First-principles data

Q: What does DFT (LDA) give for a (010)-oriented monoclinic Cd2ZnS2Se surface [Cm, #8] (8.0-Å-thick slab)?
A: The surface energy σ is 0.49 J/m^2.

Q: What does DFT-r2SCAN give for a (001)-oriented rock-salt SrS surface (14.9-Å-thick slab) (remark: doubtful: it includes the strain energy of another functional's geometry)?
A: The surface energy σ is 0.45 J/m^2.

When bulk SnSe2 (P-3m1) is measured, the smallest direct gap is 1.62 eV (optical measurement).
Q: What does PBE+D3 give for a (10-11)-oriented hexagonal SnSe2 surface [P6222, #180] (10.1-Å-thick slab) (remark: doubtful: the cells may differ in a second way, such as a distortion that only some of them made, so their differences needn't come from the stated change)?
A: The calculated minimum direct band gap is 0.586 eV.

Task: estimate the DFT-PBE result for the point defect Ga_Si (6-fold site) in orthorhombic SnSi3O8 [Immm, #71] (8.33% Ga doping).
Answer: lattice parameter a 5.717 Å, b-axis lattice constant 6.167 Å, c-axis length 6.364 Å, average distance from the dopant site to its 6 nearest neighbors 1.976 Å and atomic volume change ΔΩ/Ω_0 1.982 %

Q: What does r²SCAN+D3(BJ) give for a sheet of CdSiS3 [P3m1] (1 layer) (remark: doubtful)?
A: The E_vac − E_F is 4.95 eV.

Q: What does rev-vdW-DF2 give for a 2D sheet of monoclinic Mo2SeTe3 [P21/m, #11] (thickness 1 layer) (remark: doubtful)?
A: The E_vac − E_CBM is 4.18 eV.

Task: estimate the DFT-r2SCAN result for a (111)-oriented Cu3Au-type Pt3Cd surface (9.2-Å-thick slab).
Answer: E_vac − E_F 5.01 eV

In the lab, IrO2 (P42/mnm) shows a volume of 10.68 Å³/atom (diffraction).
Task: estimate the DFT-PBE result for IrO2 [P42/mnm].
Answer: V/N 10.8 Å^3/atom

Q: What does DFT-PBEsol give for the neutral point defect v_Pt in pyrite-type PtP2 [Pa-3, #205] (calculated in a cell of 24 atoms)?
A: The mean outward NN displacement Δr around the defect is -0.093 Å and the maximum atomic displacement in the host lattice is 0.098 Å.

Task: estimate the DFT-PBEsol result for a (010)-oriented monoclinic Li4Cl3Br surface [C2/m, #12] (7.3-Å-thick slab).
Answer: ionisation energy 6.59 eV

Q: What does DFT-PBEsol give for trigonal TiNbCN [P3m1, #156]?
A: The lattice parameter a is 2.962 Å, the c-axis length is 5.527 Å, the crystallographic density D_x is 6.595 g/cm^3, the mean nearest-neighbor separation is 2.188 Å and the closest atom–atom distance is 2.177 Å.

Q: What does DFT-PBEsol give for the neutral point defect H_i in trigonal ZrWC [P3m1, #156] (calculated in a cell of 27 atoms)?
A: The density of states N(E) averaged over approximately E_F ± 0.4 eV is 0.506 states/eV per atom.

Task: estimate the DFT-PBE result for monoclinic HfZr5N4 [Pm, #6].
Answer: E_f -1.45 eV/atom

Q: What does DFT-PBE give for a (10-11)-oriented trigonal CaZn2Sb2 surface [P-3m1, #164] (10.4-Å-thick slab)?
A: The E_vac − E_CBM is 3.62 eV.

Q: What does PET-MAD-S 1.6+D3(BJ) (machine-learned potential) give for hexagonal Al4B4N4Sb3As [P-6m2, #187]?
A: The frequency of the highest optical mode at Γ in the computed cell is 1030 1/cm.

Task: estimate the PBE+D3 result for orthorhombic Cs2Pb2ICl3Br2 [Fmmm, #69].
Answer: E_f -1.61 eV/atom

In experiments on ScN (Fm-3m), the bulk modulus is 221 GPa (powder, synchrotron XRD in a diamond anvil cell to 53.9 GPa).
Task: estimate the DFT-PBE result for rock-salt ScN [Fm-3m, #225].
Answer: incompressibility 199 GPa

Task: estimate the PET-MAD-S 1.6 (machine-learned potential) result for a (100)-oriented orthorhombic AgCuAl2 surface [Imm2, #44] (5.8-Å-thick slab).
Answer: surface energy σ 1.09 J/m^2

Q: What does DFT-PBEsol give for Nb substituting for Re in WReO6 [P4/mmm] (1 in 4) (remark: doubtful)?
A: The energy of substitution is -3.03 eV.

Task: estimate the DFT-PBEsol result for a (11-20)-oriented rhombohedral TaSiC2 surface [R3m, #160] (8.0-Å-thick slab).
Answer: mean nearest-neighbor separation 1.903 Å, film thickness t from the outermost nuclear positions 6.534 Å and closest atom–atom distance 1.809 Å

Q: What does RPBE give for the point defect Bi_Se (site 2 of 7) in trigonal W4SSe7 [P3m1, #156] (sublattice concentration 1/21) (remark: doubtful: the moment doesn't fit the electron count, so bands are partly filled on this k-mesh)?
A: The calculated largest eigenvalue gap in the neighborhood of the Fermi level is 0.365 eV and the calculated energy gap between occupied and unoccupied states is 0.000 eV.

Q: What does DFT-PBEsol give for rhombohedral Si2CGe [R3m, #160]?
A: The E_f is 0.39 eV/atom.

When CaSi2 (P-3m1) is measured, the volume is 22.25 Å³/atom (diffraction).
Task: estimate the DFT-PBEsol result for EuGe2-type CaSi2 [P-3m1].
Answer: V/N 20.8 Å^3/atom

Task: estimate the DFT-PBEsol result for the neutral point defect v_Se in a sheet of Ge2SSe (supercell size: 32 atoms, reference: pure elements) (remark: doubtful).
Answer: formation enthalpy 2.02 eV

Q: What does DFT (LDA) give for a thin (110)-oriented layer of InP (~8 Å thick, outermost P replaced by N)?
A: The E_vac − E_CBM is 5.01 eV.

Experimentally, undoped NaNO2 (Imm2) has an optical gap of 3.14 eV (single crystal, 298 K, approximate, optical absorption edge).
Task: estimate the DFT-r2SCAN result for the point defect C_N in ferroelectric NaNO2 (12.5% C doping).
Answer: calculated largest eigenvalue gap in the neighborhood of the Fermi level 1.594 eV and calculated energy gap between occupied and unoccupied states 1.594 eV

Task: estimate the DFT-PBE result for the point defect Sn_Si in tetragonal CoSi2 [I4/mmm, #139] (-1.2% biaxial strain in the (001) plane, 1/16 doping).
Answer: energy of substitution 1.86 eV

Q: What does DFT-PBE give for a (100)-oriented monoclinic GeSi3 surface [C2/m, #12] (19.0 Å layer with hydrogen surface passivation)?
A: The E_vac − E_CBM is 3.76 eV.

When NbNi3 (Pmmn) is measured, a = 4.25, b = 5.11, c = 4.54 Å (diffraction, on the paper's own axes).
Task: estimate the DFT-PBE result for D0a NbNi3.
Answer: lattice parameter a 4.253 Å, b-axis lattice constant 5.112 Å, c-axis length 4.551 Å, crystallographic density D_x 9.027 g/cm^3, mean nearest-neighbor separation 2.533 Å and closest atom–atom distance 2.524 Å

Task: estimate the PBE+D3(BJ) result for a 2D sheet of trigonal VS2 [P-3m1, #164] (3-layer stack).
Answer: mean nearest-neighbor separation 2.332 Å, distance between the outermost atomic planes 14.19 Å and average interlayer distance d 5.617 Å

Q: What does DFT-PBEsol give for a (010)-oriented monoclinic SnGe3Se2Te2 surface [Cm, #8] (4.1-Å-thick slab)?
A: The surface energy σ is 0.26 J/m^2.

Task: estimate the DFT-PBEsol result for a (0001)-oriented 2H-Ag surface (14.1-Å-thick slab).
Answer: density of states N(E) averaged over approximately E_F ± 0.2 eV 0.293 states/eV per atom